{"compound": "MoWSeSTe2", "space_group": "P3m1", "method": "rev-vdW-DF2", "volume [Å³ per atom]": 22.0}
{"compound": "silver hafnium molybdenum oxide (Ag2HfMoO6)", "space_group": "R-3", "method": "PBE", "volume [Å³ per atom]": 12.5}
{"compound": "intermetallic Fe3Ni5", "space_group": "Pmm2", "system": "-0.5% isotropic strain within the (001) plane", "method": "PET-OMat-S (machine-learned potential)", "volume [Å³ per atom]": 11.0}
{"compound": "KNaGeF6", "space_group": "F-43m", "method": "PBEsol", "volume [Å³ per atom]": 15.1}
{"compound": "CaSc2HfO6", "space_group": "R32", "method": "SevenNet-l3i5 (machine-learned potential)", "volume [Å³ per atom]": 12.5}
{"compound": "intermetallic Co7Ni", "space_group": "Pmm2", "system": "-1.5% isotropic strain within the (001) plane", "method": "r2SCAN", "volume [Å³ per atom]": 10.4}
{"compound": "WMo2Pt6", "space_group": "C2/m", "method": "EAM (force field)", "volume [Å³ per atom]": 15.6}
{"compound": "calcium beryllium arsenide (CaBe2As2)", "space_group": "P-3m1", "system": "uniaxially strained by -1% along [0001]", "method": "PBEsol", "volume [Å³ per atom]": 17.3}
{"compound": "3R-MoS2", "space_group": "R3m", "method": "rev-vdW-DF2", "volume [Å³ per atom]": 18.0, "experimental value": "volume = 17.61 Å³/atom (diffraction)"}
{"compound": "Sc2YAlO6", "space_group": "P-6m2", "method": "r2SCAN", "volume [Å³ per atom]": 12.3}
{"compound": "tantalum niobium phosphide (TaNb5P6)", "space_group": "Imm2", "system": "-2.4% isotropic strain within the (010) plane", "method": "PET-OMAD-S (machine-learned potential)", "volume [Å³ per atom]": 15.1}
{"compound": "Zn2SnGeO6", "space_group": "R3", "method": "PBE", "volume [Å³ per atom]": 11.1}
{"compound": "intermetallic Be15Ti6Co8", "space_group": "Fm-3m", "method": "PBE", "volume [Å³ per atom]": 10.3}
{"compound": "Pb2ZrNbO6", "space_group": "P4/mmm", "system": "-2.25% uniaxial strain along [001]", "method": "PBE", "volume [Å³ per atom]": 14.0}
{"compound": "GeO2", "space_group": "I41/amd", "method": "SevenNet-l3i5 (machine-learned potential)", "volume [Å³ per atom]": 10.9, "experimental value": "GeO2 (P42/mnm): volume = 9.20 Å³/atom (diffraction)"}
{"compound": "pyrite-type PtSb2", "space_group": "Pa-3", "method": "PET-OMAD-S (machine-learned potential)", "volume [Å³ per atom]": 22.5, "experimental value": "volume = 22.28 Å³/atom (diffraction)"}
{"compound": "AgCu3OS", "space_group": "R3m", "method": "MACE-MPA-0 (machine-learned potential)", "remark": "doubtful: it relaxed to a cell whose proportions differ from the given one's by over 8%", "volume [Å³ per atom]": 17.7}
{"compound": "barium hafnium zirconium sulfide (Ba4Hf3ZrS12)", "space_group": "P-1", "system": "uniaxially strained by -1% along [001]", "method": "PET-OMat-S+D3(BJ) (machine-learned potential)", "volume [Å³ per atom]": 24.2}
{"compound": "vanadium iron boride (VFe7B4)", "space_group": "Cmm2", "method": "PBEsol", "volume [Å³ per atom]": 8.7}
{"compound": "Pb5Se2Te3", "space_group": "C2/m", "system": "+1% isotropic strain within the (001) plane", "method": "GFN1-xTB (tight binding)", "volume [Å³ per atom]": 28.8}
{"compound": "ZnSiN2", "space_group": "R3m", "system": "-1% biaxial strain in the (0001) plane", "method": "PBE", "volume [Å³ per atom]": 10.6}
{"compound": "aluminum gallium arsenide (Al5GaAs6)", "space_group": "P31m", "method": "PBE", "volume [Å³ per atom]": 23.5}
{"compound": "β-Sn3N4", "method": "PBE", "volume [Å³ per atom]": 17.4}
{"compound": "4H-SiC", "space_group": "P6_3mc", "system": "+1% isotropic strain within the (11-20) plane", "method": "MACE-MPA-0 (machine-learned potential)", "volume [Å³ per atom]": 10.7, "experimental value": "unstrained SiC (R3m): volume = 10.33 Å³/atom (diffraction)"}